DFT results

calcium nickel nitride [P4/mmm] was studied in r²SCAN, where its volume per atom equals 15 Å³/atom. Experimentally, CaNiN (P42/mmc) has a volume of 14.98 Å³/atom (diffraction).
N-type conduction in TiPbO4 [I41md] was studied in HSE06+SOC, where its S (600 K, doping 1e+18 cm⁻³) equals -496 μV/K, its S (600 K, doping 1e+19 cm⁻³) equals -306 μV/K, its S (600 K, doping 1e+20 cm⁻³) equals -162 μV/K and its S (600 K, doping 1e+21 cm⁻³) equals -65 μV/K.
Within r²SCAN, Nb9Te8 [P1] is found to have an elastic tensor component C14 of 7.1 GPa, an elastic tensor component C15 of -3.7 GPa and an elastic tensor component C16 of 9.3 GPa.
RbAuN12 [C2/c] was studied in r²SCAN, where its magnitude of CQ(Au) equals 246 MHz and its position of the highest-frequency peak in the gold NQR spectrum equals 123 MHz.
Rh2PtTe6 [P-31m] was studied in r²SCAN+rVV10, where its EFG Vzz (Pt) equals 6.56 ×10²¹ V/m² and its electric field gradient asymmetry η at the platinum nucleus equals 0.00.
N-type conduction in Zn2Cu3Ca4P5 [P63/mmc] was studied in HSE06+SOC, where its maximum power factor per unit relaxation time (PF/τ) for Seebeck magnitudes ≥ 100 μV/K at 300 K equals 13 ×10¹⁰ W/(m K² s).
K2TeCl6 [P21/c] was studied in r²SCAN+rVV10, where its root-mean-square displacement of Te along one axis at 298 K equals 0.147 angstrom.
Within r²SCAN, YCu3O6H6Cl3 [P-3m1] (at T = 300 K) is found to have a heat-capacity-weighted anharmonic phonon linewidth as a percentage of frequency of 3.4.
Within r²SCAN shifted to the HSE06 gap, TaCa4N4 [P-1] is found to have a calculated blueshift of the absorption onset from the bandgap of 0.14 eV, an optical absorption edge at 10 μm⁻¹ (direct transitions only) of 1.43 eV, a direct-transition absorption coefficient α(589 nm) of 7.9 per μm and an ideal solar cell efficiency η (thickness L = 0.5 μm, direct absorption) of 27.5 %.
NpLaK2Te4 [P2/m] was studied in r²SCAN+rVV10, where its EFG Vzz (La) equals 1.75 ×10²¹ V/m² and its electric field gradient asymmetry η at the lanthanum nucleus equals 0.23.
Bi3AsS6 [Cmc21] was studied in HSE06+SOC, where its thermoelectric power of the undoped crystal at 600 K equals 11 μV/K and its thermoelectric power of the undoped crystal at 900 K equals 28 μV/K.
Co2PbRbCl8 [R-3] was studied in r²SCAN, where its T_Curie equals 44 K, its mean-field critical temperature equals 58 K, its ΘCW equals 58 K, its bandwidth of the spin-wave dispersion equals 14 meV, its spin wave stiffness D equals 52 meV Å² and its exchange stiffness constant equals 0.45 pJ/m.